Benchmark for LaO (Fm-3m)

Band gap. In the lab it is 0 eV (NaCl type, metallic, no gap). Calculations give 0.00 eV with DFT (PBE), 0.00 eV with optPBE-vdW, 0.00 eV with HSE06 hybrid DFT, 0.00 eV with HSEsol, 0.00 eV with DFT (PBEsol), 0.00 eV with PBE+D3, 0.00 eV with RPBE, 0.00 eV with revPBE, 0.00 eV with r2SCAN meta-GGA, 0.00 eV with PBE+D4, 0.00 eV with WC, 0.00 eV with DFT-LDA and 0.00 eV with MS2.

Debye temperature. Measurements give 305 K (polycrystal, calorimetric, normal-state heat capacity). Calculations give 377.4 K with MACE-MPA-0 (machine-learned potential), 413 K with PET-OMAD-S (machine-learned potential), 387.6 K with r2SCAN meta-GGA and 392 K with DFT (PBEsol).

Lattice constant a. In the lab it is 5.145 Å (polycrystal, 295 K, synchrotron powder XRD) and 5.144 Å (rock salt, phase prepared at high pressure). Calculations give 5.092 Å with DFT (PBEsol).